{"compound": "Sn2SiGe2", "space_group": "R3m", "method": "PET-OMat-S (machine-learned potential)", "S-wave velocity of the polycrystalline material [km s⁻¹]": 2.529, "Debye temperature from elastic constants [K]": 275.2}
{"compound": "hexagonal SrO", "space_group": "P6_3/mmc, no. 194", "method": "r²SCAN+D3(BJ)", "average volume per atom [Å³ per atom]": 17, "measured": "SrO (Fm-3m): volume = 17.01 Å³/atom (diffraction)"}
{"compound": "Pt2AgAu", "space_group": "P2/m", "method": "EAM (force field)", "lowest zone-centre optic mode frequency (negative when imaginary) [cm^-1]": 57.54}
{"compound": "monoclinic CoPt2Ni", "space_group": "P2/m, no. 10", "system": "(001) in-plane biaxial strain of +2.4%, no out-of-plane cell relaxation", "method": "DFT (LDA)", "N(E) within ~0.2 eV of EF [states/eV per atom]": 1.363, "mean Fermi velocity ⟨vF⟩ [10⁵ m/s]": 2.810, "electron spin polarization in an energy window around EF [%]": -67.28, "maximum local spin moment [μB]": 1.846, "strain energy [meV per atom]": 26.97, "mean biaxial stress (tension positive) [GPa]": 13.24}
{"compound": "tetragonal TbFe2B2", "space_group": "I4/mmm, no. 139", "method": "MACE-MPA-0 (machine-learned potential)", "remark": "without LO-TO splitting", "highest Γ-point phonon frequency [cm^-1]": 502}
{"compound": "cubic SiP2", "method": "DFT-r2SCAN", "N(E) within ~0.4 eV of EF [states/eV per atom]": 0.104}
{"compound": "WMoPt4", "space_group": "P4/mmm", "system": "+0.8% uniaxial strain along [001]", "method": "optB88-vdW", "N(E) within ~0.2 eV of EF [states/eV per atom]": 0.721, "strain energy [meV per atom]": 0.844, "applied uniaxial stress (σ > 0 for tension) [GPa]": 2.220}
{"compound": "rhombohedral InGa5BAs7", "space_group": "R3m, no. 160", "method": "DFT-HSE06", "average volume per atom [Å³ per atom]": 22}
{"compound": "tetragonal CaCu2Si2N", "space_group": "I4/mmm, no. 139", "method": "MACE-MPA-0 (machine-learned potential)", "lowest zone-centre optic mode frequency (negative when imaginary) [cm^-1]": 112.4}
{"compound": "CaAuC2", "space_group": "Amm2", "method": "DFT-r2SCAN", "ΔHf [eV/atom]": 0.1}
{"compound": "Ge3Pb11", "space_group": "R3m", "method": "DFT-PBEsol", "N(E) within ~0.4 eV of EF [states/eV per atom]": 0.302}
{"compound": "hexagonal Rb2NaP", "space_group": "P6_3/mmc, no. 194", "method": "rSCAN", "average volume per atom [Å³ per atom]": 34}
{"compound": "cubic Ti3Sn", "space_group": "Pm-3m, no. 221", "system": "uniaxial [111] strain of +1%, laterally clamped", "method": "DFT-HSE06", "remark": "doubtful", "mean Fermi velocity ⟨vF⟩ [10⁵ m/s]": 2.226}
{"compound": "orthorhombic AuPd", "space_group": "Pmma, no. 51", "system": "lattice parameters set to AuAg values", "method": "DFT-PBEsol", "calculated band gap [eV]": 0.0}
{"compound": "tetragonal AuAlS2", "space_group": "P4_2/m, no. 84", "method": "MACE-MPA-0 (machine-learned potential)", "remark": "without LO-TO splitting", "highest Γ-point phonon frequency [cm^-1]": 447}
{"compound": "orthorhombic LaPdZn2Al", "space_group": "Imm2, no. 44", "method": "DFT-r2SCAN", "average volume per atom [Å³ per atom]": 20}